DFT-r2SCAN gives a neutral As-on-P antisite in Y8As4P3S in R-3m (32-atom cell) an average nearest-neighbor outward relaxation at the defect site of 0.031 Å and a displacement d_max of the most displaced host atom of 0.032 Å.
DFT-r2SCAN predicts that the (110) surface of W3Cr in Fm-3m (8.7 Å thick film) (remark: doubtful) has a mean density of states in a window of roughly ±0.2 eV centred on E_F of 0.869 states/eV per atom.
DFT-r2SCAN gives the (11-20) surface of Rb2MnHgCl6 in R-3 (10.9 Å thick film) (remark: not the ground state) a surface energy σ of 0.2 J/m2.
DFT-HSE06 predicts that a neutral Ti vacancy (site 2 of 2) in Ti4AgAl5 in P4/mmm (40-atom cell) has a mean density of states in a window of roughly ±0.4 eV centred on E_F of 0.434 states/eV per atom.
Measurements on undoped InSb (ZnS type, F-43m) find a band gap of 0.17 eV (298 K). DFT-r2SCAN predicts that Y substituting for In in zinc-blende InSb in F-43m (1 in 16) has a computed width of the largest electronic gap close to E_F of 0.301 eV and a computed occupied-unoccupied gap of 0.301 eV.
SevenNet-0 (machine-learned potential) gives an As substitutional on Se (site 1 of 2) in CdSe in Pmmn (1 of 12 replaced) an energy of substitution of 1.1 eV.
DFT-HSE06 predicts that a neutral In-on-Sr antisite (18-fold site) in Sr5InAl8 in R-3m (28-atom cell, chemical potentials of the pure elements) (remark: doubtful: it includes the strain energy of another functional's geometry) has a ΔE_f of 1.2 eV.
When Pt3Ag (Pm-3m) is measured, the volume is 14.83 Å³/atom (diffraction). vdW-DF3-opt1 gives Pt3Ag in R-3m an average volume per atom of 15 Å3/atom.